Computed values

Formula	Space group	System	expt.	Theory	Remark	Result
Cd2SSe	P3m1	uniaxial strain ε = +1.5% along [0001]	-	MS2	-	calculated E_g (direct) 0.947 eV
Ru2Ni	C2/m	-	-	MACE-MPA-0 (machine-learned potential)	-	G_Hill 124.0 GPa; Hill-averaged Young's modulus 321.3 GPa
Pb5C4Ge	R3m	-	-	PET-OMAD-S (machine-learned potential)	-	compression modulus 72 GPa
SnPtS4	P2/m	-	-	PBE0@PBE	-	calculated bandgap 1.94 eV
Ru2IrNi	Pmm2	-	-	PBE	-	density of electronic states g(E) within roughly 0.2 eV on either side of the Fermi level 1.281 states/eV per atom; average v_F 2.952 10⁵ m/s
YAlO3 (yttrium monoaluminate)	R32	uniaxial strain ε = +2.4% along [1-100]	-	PBEsol	doubtful	hole effective mass m_h* harmonically averaged over directions 1.692 m₀
MgZn5O6	Cm	(001) biaxial strain, ε = -2.4%	-	PBE	-	hole effective mass m_h* harmonically averaged over directions 0.578 m₀; total energy per atom referenced to zero strain 9.812 meV per atom; mean in-plane stress σ_∥ (positive = tensile) -5.241 GPa
InGaAlP3	Cm	(100) biaxial strain, ε = -1.6%	-	PBEsol	-	effective mass of electrons 0.34 m₀
Sr2Fe2OS2F2	I4/mmm	moments aligned ferromagnetically	Sr2Fe2OS2F2 (I4/mmm): volume 16.32 Å³/atom (293 K, diffraction)	PBE	-	V/N 16.5 Å³/atom
Co3Ni5Si3Ge	Pm	+2.25% shear strain between [001] and [100]	-	PET-OMat-S (machine-learned potential)	-	total energy per atom referenced to zero strain 1.146 meV per atom; τ 1.453 GPa
GaAl2Sb3	I-4m2	uniaxial strain ε = +0.5% along [001]	-	PBE0	-	calculated E_g (direct) 2.089 eV
Tm3Mn3C	P2_1/c	-	-	PBE	-	V/N 19.1 Å³/atom
SnSi3O8	C2/m	(010) biaxial strain, ε = -3%	-	PBE	-	effective mass of electrons 0.37 m₀
NbVMo2S8	P-6m2	-	-	rVV10	-	V/N 18.7 Å³/atom
InGa3Al2N6	Cm	uniaxial strain ε = +2% along [010]	-	r2SCAN	-	lattice parameter a 11.79 Å; unit-cell parameter b 3.272 Å; cell parameter along the c axis 7.605 Å; crystallographic density D_x 5.415 g/cm^3; avg. NN distance r_NN 1.937 Å; shortest In–neighbor distance in the first coordination shell 2.087 Å
AgAuCuSn	P3m1	(0001) biaxial strain, ε = -2%	-	PET-OMAD-S (machine-learned potential)	-	total energy per atom referenced to zero strain 6.142 meV per atom; mean in-plane stress σ_∥ (positive = tensile) -2.477 GPa